When the (001) surface of rock-salt ZnO in Fm-3m (8.5 Å film) is calculated with WC, the EA is 4.41 eV. When ZnO (P63mc) is measured, the electron affinity is 4.35 eV (approximate). When the (100) surface of beta-Ga2O3 in C2/m (6.0 Å film) is calculated with revPBE+D3(BJ), the EA is 4.67 eV. Experiment gives it an electron affinity of 4 eV (single crystal, (100) face, photoemission spectroscopy). When an ultrathin sheet of BiSbSe2Te is calculated with SCAN, the EA is 4.89 eV. When the (11-20) surface of GaAl3N4 in P3m1 (slab thickness = 7.9 Å) is calculated with PBEsol, the EA is 3.38 eV. When the (11-20) surface of RbSrCO3F in P-6m2 (slab thickness = 5.3 Å) is calculated with r2SCAN, the EA is 1.18 eV. When the (110) surface of chalcopyrite LiInTe2 (slab thickness = 4.6 Å) is calculated with PBE, the EA is 3.88 eV. When an ultrathin sheet of rhombohedral CrBr3 (2-layer-thick film) is calculated with rev-vdW-DF2, the EA is 4.91 eV. When the (11-20) surface of Sc2SeTe2 in P-6m2 (slab thickness = 4.4 Å) is calculated with PBE, the EA is 4.59 eV. We ran r²SCAN+D4 on the (11-20) surface of layered α-LiAlO2 (slab thickness = 5.6 Å) and found that its EA is 2.06 eV. We ran PBE+D3 on the (11-20) surface of Mg2ZnS3 in P-3m1 (slab thickness = 5.4 Å) and found that its EA is 4.37 eV. When the (110) surface of zinc-blende CdS (slab thickness = 18.8 Å) is calculated with LDA, the EA is 5.05 eV. Experimentally, CdS (P63mc) has an electron affinity of 4.8 eV (single crystal, photoemission). We ran RPBE+U on the (10-10) surface of Zn3SSe2 in P63mc (slab thickness = 3.4 Å) and found that its EA is 3.20 eV. When the (100) surface of rutile TiO2 in P42/mnm (7.0 Å film) is calculated with LDA, the EA is 6.13 eV. Measurements on TiO2 (rutile, P42/mnm) find an electron affinity of 3.9 eV (approximate). We ran PBE on the (11-20) surface of B2NP in R3m (slab thickness = 5.8 Å) (remark: doubtful: the cells may differ in a second way, such as a distortion that only some of them made, so their differences needn't come from the stated change) and found that its EA is 4.09 eV. When the (110) surface of chalcopyrite InGaP2 (slab thickness = 4.0 Å) is calculated with HSE06@PBE, the EA is 3.42 eV. We ran PBE+D3 on the (11-20) surface of Cd5SSe2Te2 in R3m (slab thickness = 8.9 Å) and found that its EA is 4.03 eV. When an ultrathin sheet of WMoTe3S is calculated with HSEsol (remark: doubtful), the EA is 3.95 eV. We ran optB88-vdW on the (001) surface of TiGeO4 in P21/c (slab thickness = 4.9 Å) and found that its EA is 4.90 eV. When the (010) surface of InGa5As6 in Cm (slab thickness = 6.2 Å) is calculated with LDA, the EA is 4.96 eV. When the (010) surface of Al4P2AsSb in Cm (slab thickness = 6.1 Å) is calculated with HSE06@PBE (remark: doubtful: the step to a band edge, which was taken from another method's bands, may not hold here), the EA is 4.84 eV. When the (100) surface of MgAs2O6 in P42/mnm (slab thickness = 6.7 Å) is calculated with PBEsol, the EA is 6.20 eV. We ran r2SCAN on the (010) surface of Cu2GeSe3 in Cc (slab thickness = 11.8 Å) and found that its EA is 4.72 eV. We ran HSE06@PBE on the (100) surface of beta-GaAlO3 in C2/m (slab thickness = 17.9 Å) and found that its EA is 3.63 eV. When an ultrathin sheet of Ge4H is calculated with PBE, the EA is 4.27 eV.